Simulation summary

Calculations on Cu2GeTeSe2 in Imm2 with r²SCAN yield a mean atomic volume of 23.2 Å^3/atom.
Calculations on TiMoSe in P4/nmm, No. 129 with rev-vdW-DF2 yield a mean atomic volume of 17.5 Å^3/atom.
Calculations on Ba₄N₂I in R3̄m, No. 166 with r²SCAN+rVV10 yield a mean atomic volume of 33.0 Å^3/atom.
With r²SCAN+rVV10, we obtain for Na₅Sc₂Sb₃Se₁₀ in R3̄m, No. 166 (spin-paired calculation) a mean atomic volume of 24.2 Å^3/atom.
With r²SCAN+rVV10, we obtain for VO(AsO₄) in P1̄, No. 2 a mean atomic volume of 11.8 Å^3/atom. In experiments on VO(AsO4) (P21/c), the volume is 11.92 Å³/atom (298 K, diffraction).
With r²SCAN, we obtain for Y₃ScO₆ in R3̄, No. 148 a mean atomic volume of 14.1 Å^3/atom.
With r²SCAN, we obtain for matlockite-type BiOCl a mean atomic volume of 19.2 Å^3/atom. Experiment gives it a volume of 18.59 Å³/atom (diffraction).
Calculations on RbTaMoSe₄ in Pmm2, No. 25 with r²SCAN+rVV10 yield a mean atomic volume of 25.3 Å^3/atom.
Calculations on RbZr₂N₃ in I4/mmm, No. 139 with HSE yield a mean atomic volume of 15.9 Å^3/atom.
With r²SCAN+U+rVV10, we obtain for CuMg₂O₃ in P4/nmm, No. 129 a mean atomic volume of 9.3 Å^3/atom.
With r²SCAN, we obtain for Lu₂FeIr₅B₂ in P4/mbm, No. 127 a mean atomic volume of 13.9 Å^3/atom.
With r²SCAN, we obtain for Ga₃Zr₈Si₅Te₈ in Pm, No. 6 a mean atomic volume of 23.4 Å^3/atom.
With r²SCAN, we obtain for Ta8Ni23 in P-4m2 (no spin) a mean atomic volume of 12.3 Å^3/atom.
With GGA-PBEsol, we obtain for Ir6BeZnGa4 in P4mm a mean atomic volume of 13.2 Å^3/atom.
Calculations on KMg2BiTe in Pnma with HSE06+D3 yield a mean atomic volume of 30.7 Å^3/atom.
With r²SCAN, we obtain for NaPt in R-3m a mean atomic volume of 16.5 Å^3/atom.
Calculations on MoB2O6 in C2 with r²SCAN yield a mean atomic volume of 12.5 Å^3/atom.
Calculations on GdO in R3̄m, No. 166 with r²SCAN+rVV10 yield a mean atomic volume of 18.8 Å^3/atom.
With r²SCAN+rVV10, we obtain for Y8Bi7Te9 in Cmm2 a mean atomic volume of 29.4 Å^3/atom.
With r²SCAN, we obtain for hexagonal CoNiP a mean atomic volume of 10.5 Å^3/atom.
Calculations on ordered Ga₀.₅Al₁.₅O₃ in R3, No. 146 with HSE yield a mean atomic volume of 8.7 Å^3/atom.
Calculations on CaHf2N2 in C2/m with r²SCAN yield a mean atomic volume of 15.1 Å^3/atom.
With r²SCAN, we obtain for TaO(AsO4) in C2/c a mean atomic volume of 13.6 Å^3/atom.
With r²SCAN, we obtain for Ta₃Co₂Pd₂ in I4/mmm, No. 139 a mean atomic volume of 15.1 Å^3/atom.
Calculations on La₄Co₃AlO₁₂ in R3̄c, No. 167 with r²SCAN+U yield a mean atomic volume of 11.1 Å^3/atom.
Calculations on HfMo₂O₈ in P4/nnc, No. 126 with r²SCAN yield a mean atomic volume of 14.9 Å^3/atom.
Calculations on NaZr₈In₄Al₂N₄ in Pmm2, No. 25 with GGA-PBEsol yield a mean atomic volume of 18.9 Å^3/atom.
Calculations on Be₃P₂ in P4̄m2, No. 115 with r²SCAN yield a mean atomic volume of 13.1 Å^3/atom.
Calculations on Ca₂Pb₃O₈ in C2/m, No. 12 with r²SCAN yield a mean atomic volume of 15.3 Å^3/atom.
Calculations on ordered CuAlTe₁.₅S₀.₅ in C2, No. 5 with r²SCAN+rVV10 yield a mean atomic volume of 24.5 Å^3/atom.
With r²SCAN, we obtain for Ti2TaN3 in P63/mmc a mean atomic volume of 9.9 Å^3/atom.
Calculations on Na2La2Cd4As2Se3S2 in R3m with r²SCAN yield a mean atomic volume of 27.1 Å^3/atom.